DFT results

Mo2Se3Te (P3m1), -2.4% biaxial strain in the (0001) plane | HSE06@PBE | calculated minimum direct band gap: 1.613 eV [experiment: Mo2Se3Te (alloy, P63/mmc): optical gap = 1.42 eV (1 layer, photoluminescence peak)]
h-BN (No. 194), starting from the P63/mmc structure | r²SCAN | calculated minimum direct band gap: 4.154 eV [experiment: BN (hexagonal (h-BN), P63/mmc): smallest direct gap = 6.4 eV (film, 300 K, photocurrent spectroscopy)]
hexagonal Li3Sb (P63/mmc) | GLLB-SC | calculated minimum direct band gap: 2.703 eV [experiment: Li3Sb (Fm-3m): smallest direct gap = 3.1 eV (film, optical)]
CuAu-ordered GaAs$_{0.5}$P$_{0.5}$, +1% equibiaxial strain in (001) | PBE0@PBE | calculated minimum direct band gap: 2.087 eV [experiment: GaAs0.5P0.5 (alloy, F-43m): smallest direct gap = 2.04 eV (polycrystal, 1e+17 carriers per cm³, 300 K, electroreflectance)]
2H-PbI$_{2}$ (No. 164), biaxially strained by +3% in the (0001) plane, cell otherwise fixed | PBE0 | calculated minimum direct band gap: 3.596 eV [experiment: unstrained PbI2 (P-3m1): band gap = 2.3 eV]
ordered CdSe$_{0.4}$Te$_{0.6}$ (No. 119) | DFT-LDA | calculated minimum direct band gap: 0.295 eV
ordered In$_{0.75}$Ga$_{0.25}$Se$_{0.5}$S$_{0.5}$ (No. 156) | HSE06@PBE | calculated minimum direct band gap: 1.244 eV
cubic perovskite LaGaO$_{3}$, at p = 4 GPa | HSE06@PBE | calculated minimum direct band gap: 5.337 eV [experiment: LaGaO3 (orthorhombic perovskite, Pnma) at ambient pressure: band gap = 4.4 eV]
Al$_{3}$P$_{2}$As (No. 156) | GW (G0W0@PBE) | calculated minimum direct band gap: 3.274 eV
potassium gold gallium chloride (K$_{2}$AuGaCl$_{6}$) (No. 225) | HSE03 | calculated minimum direct band gap: 0.191 eV
ordered Mg$_{0.75}$Zn$_{0.25}$O (No. 65) | PW91 | calculated minimum direct band gap: 3.505 eV
GeBiSb$_{3}$S$_{7}$ (No. 156) | HSE06@PBE | calculated minimum direct band gap: 0.768 eV
kyanite (Al$_{2}$SiO$_{5}$) (No. 2) | HSEsol | calculated minimum direct band gap: 7.746 eV [experiment: band gap = 9.4 eV (kyanite, 300 K, normal-incidence specular reflectance)]
BiSbSeTe2, sheet | GGA-PBE | calculated minimum direct band gap: 1.043 eV
ordered CsPbBr$_{2.5}$I$_{0.5}$ (No. 65), +0.8% equibiaxial strain in (010) | HSE06@PBE | calculated minimum direct band gap: 2.071 eV
ordered Mg$_{0.5}$Cd$_{0.5}$S$_{0.5}$Se$_{0.5}$ (No. 156) | HSE06@PBE | calculated minimum direct band gap: 2.660 eV